First-principles data

Calculations on GaY2BAs4 (Pm) with TPSS yield a density of states within about 0.2 eV of the Fermi energy of 0.157 states/eV per atom.

With DFT (PBEsol), we obtain for LaNiAl2 (Cmmm) a density of states within about 0.2 eV of the Fermi energy of 0.784 states/eV per atom, a modulus of rigidity (Hill average) of 44.97 GPa and a modulus of elasticity (Hill average) of 115.1 GPa.

With DFT (PBEsol), we obtain for Pd3Cu3Sn2 (Pmm2) a density of states within about 0.2 eV of the Fermi energy of 0.351 states/eV per atom.

Calculations on Ni3Cu3In2 (R-3m) with DFT (PBE) yield a density of states within about 0.2 eV of the Fermi energy of 0.539 states/eV per atom.

Calculations on GeSi4C4Sn (Imm2) ((001) biaxial strain, ε = -1%) with DFT-LDA yield a density of states within about 0.2 eV of the Fermi energy of 0.099 states/eV per atom and an average in-plane stress (tensile positive) of -3.081 GPa.

Calculations on ReSSe (P6_3mc) with PBE+D3(BJ) yield a density of states within about 0.2 eV of the Fermi energy of 0.731 states/eV per atom, a modulus of rigidity (Hill average) of 33.41 GPa, a modulus of elasticity (Hill average) of 83.46 GPa, a stiffness matrix element C11 of 141.9 GPa, a stiffness matrix element C12 of 9.91 GPa and a stiffness matrix element C13 of 36.92 GPa.

With r2SCAN meta-GGA, we obtain for Nb3Pb (Pm-3m) (remark: doubtful: the k-mesh, or the interpolation on it, may be too coarse) a density of states within about 0.2 eV of the Fermi energy of 0.931 states/eV per atom and a Fermi velocity averaged over the Fermi surface of 3.292 10⁵ m/s.

Calculations on Ta2VC3 (Immm) (+2.4% biaxial strain parallel to (001), zero out-of-plane strain) with DFT (PBE) yield a density of states within about 0.2 eV of the Fermi energy of 0.486 states/eV per atom, a total energy per atom referenced to zero strain of 25.98 meV per atom and an average in-plane stress (tensile positive) of 16.27 GPa.

Calculations on CuAlNBr (R3m) with DFT (PBE) yield a density of states within about 0.2 eV of the Fermi energy of 0.404 states/eV per atom and a Fermi velocity averaged over the Fermi surface of 2.587 10⁵ m/s.

With DFT (PBE), we obtain for Mn3Ni3Sn2 (Pm) (+2.4% uniaxial strain parallel to [100]) a density of states within about 0.2 eV of the Fermi energy of 0.725 states/eV per atom, a spin polarization near E_F of -3.20 %, a largest atomic spin magnetic moment of 3.345 μB, a total energy per atom referenced to zero strain of 2.941 meV per atom and a uniaxial stress (tension positive) of 2.712 GPa.

With DFT (PBE), we obtain for HfTi3N2 (Amm2) ((010) biaxial strain, ε = +1%) a density of states within about 0.2 eV of the Fermi energy of 0.483 states/eV per atom.

With DFT (PBEsol), we obtain for Zr2NO (R-3m) (at 7.5 GPa) a density of states within about 0.2 eV of the Fermi energy of 0.376 states/eV per atom and a Fermi velocity averaged over the Fermi surface of 7.644 10⁵ m/s.

Calculations on PdCo2 (Immm) with WC yield a density of states within about 0.2 eV of the Fermi energy of 1.101 states/eV per atom, a Fermi velocity averaged over the Fermi surface of 2.898 10⁵ m/s, a spin polarization near E_F of -75.50 % and a largest atomic spin magnetic moment of 1.784 μB.

With DFT (PBEsol), we obtain for Ta4NbN5 (Amm2) (-3% biaxial strain in the (001) plane, other dimensions held) (remark: doubtful) a density of states within about 0.2 eV of the Fermi energy of 0.061 states/eV per atom.

With DFT (PBE), we obtain for C15 CaIr2 a density of states within about 0.2 eV of the Fermi energy of 0.998 states/eV per atom, a modulus of rigidity (Hill average) of 62.69 GPa, a modulus of elasticity (Hill average) of 167.2 GPa, a stiffness matrix element C11 of 229.9 GPa, a stiffness matrix element C12 of 136.0 GPa and a stiffness matrix element C44 of 76.06 GPa.

With r2SCAN meta-GGA, we obtain for B2 ScAg a density of states within about 0.2 eV of the Fermi energy of 0.709 states/eV per atom, a Fermi velocity averaged over the Fermi surface of 5.276 10⁵ m/s, a modulus of rigidity (Hill average) of 33.00 GPa, a modulus of elasticity (Hill average) of 88.17 GPa, a stiffness matrix element C11 of 114.7 GPa and a stiffness matrix element C12 of 76.89 GPa.

With r2SCAN meta-GGA, we obtain for Cu2PbNP (P4/mmm) a density of states within about 0.2 eV of the Fermi energy of 0.620 states/eV per atom.

Calculations on RuIrCuPt (P4mm) with DFT-LDA yield a density of states within about 0.2 eV of the Fermi energy of 0.662 states/eV per atom and a Fermi velocity averaged over the Fermi surface of 4.886 10⁵ m/s.

Calculations on TaVS5 (I4mm) with revPBE yield a density of states within about 0.2 eV of the Fermi energy of 0.584 states/eV per atom.

Calculations on Mg2Cu3Au (R-3m) with DFT-LDA yield a density of states within about 0.2 eV of the Fermi energy of 0.421 states/eV per atom.

Calculations on FeNiB2 (I-4m2) (+2.4% biaxial strain in the (100) plane) with vdW-DF-C09 yield a density of states within about 0.2 eV of the Fermi energy of 0.635 states/eV per atom, a spin polarization near E_F of -31.78 % and a largest atomic spin magnetic moment of 1.311 μB.

With vdW-DF2, we obtain for Be4CuAl (F-43m) (-4.5% biaxial strain parallel to (110), zero out-of-plane strain) a density of states within about 0.2 eV of the Fermi energy of 0.130 states/eV per atom.

Calculations on NbMo (Cmmm) ((100) biaxial strain, ε = -1.5%) with DFT (PBE) yield a density of states within about 0.2 eV of the Fermi energy of 0.626 states/eV per atom, a Fermi velocity averaged over the Fermi surface of 7.587 10⁵ m/s, a total energy per atom referenced to zero strain of 9.599 meV per atom and an average in-plane stress (tensile positive) of -6.297 GPa.

Calculations on TiRh (Pm-3m) (same cell size and shape as FeRh) with r2SCAN meta-GGA yield a density of states within about 0.2 eV of the Fermi energy of 1.243 states/eV per atom and a Fermi velocity averaged over the Fermi surface of 3.871 10⁵ m/s.

With rev-vdW-DF2, we obtain for rutile MoO2 (P42/mnm) a density of states within about 0.2 eV of the Fermi energy of 0.493 states/eV per atom, a spin polarization near E_F of 33.99 %, a largest atomic spin magnetic moment of 1.686 μB and a total energy with respect to the Fd-3m structure of -196.1 meV per atom.

With rVV10, we obtain for TiMoTe4 (P-6m2) (+3% shear deformation between [11-20] and [0001]) a density of states within about 0.2 eV of the Fermi energy of 0.314 states/eV per atom, a total energy per atom referenced to zero strain of 0.844 meV per atom and a σ_shear of 0.326 GPa.

Calculations on δ′-NbN (P63/mmc) with DFT (PBEsol) yield a density of states within about 0.2 eV of the Fermi energy of 0.207 states/eV per atom and a Fermi velocity averaged over the Fermi surface of 4.518 10⁵ m/s.

Calculations on L1₀-ordered AuAg with LDA (VWN) yield a density of states within about 0.2 eV of the Fermi energy of 0.247 states/eV per atom and a Fermi velocity averaged over the Fermi surface of 11.41 10⁵ m/s.

Calculations on RuFeNiAl (F-43m) with r2SCAN meta-GGA yield a density of states within about 0.2 eV of the Fermi energy of 0.520 states/eV per atom, a Fermi velocity averaged over the Fermi surface of 3.154 10⁵ m/s, a spin polarization near E_F of -37.71 % and a largest atomic spin magnetic moment of 3.184 μB.

Calculations on CaTaO3 (Pm-3m) with DFT-LDA yield a density of states within about 0.2 eV of the Fermi energy of 0.222 states/eV per atom.

Calculations on MnFePd3Co3 (Amm2) with DFT-LDA yield a density of states within about 0.2 eV of the Fermi energy of 1.114 states/eV per atom, a spin polarization near E_F of -35.71 % and a largest atomic spin magnetic moment of 3.180 μB.

When TaC (Fm-3m) is measured, the shear modulus is 216 GPa (room-temperature experiment of Brown et al. 1966), the Young's modulus is 579 GPa, the C11 is 595 GPa (B1, single crystal, ultrasonics) and the C12 is 150 GPa (B1, single crystal, neutron data). Calculations on cubic TaC with WC yield a density of states within about 0.2 eV of the Fermi energy of 0.311 states/eV per atom, a Fermi velocity averaged over the Fermi surface of 9.718 10⁵ m/s, a modulus of rigidity (Hill average) of 227.1 GPa, a modulus of elasticity (Hill average) of 558.1 GPa, a stiffness matrix element C11 of 768.1 GPa and a stiffness matrix element C12 of 130.5 GPa.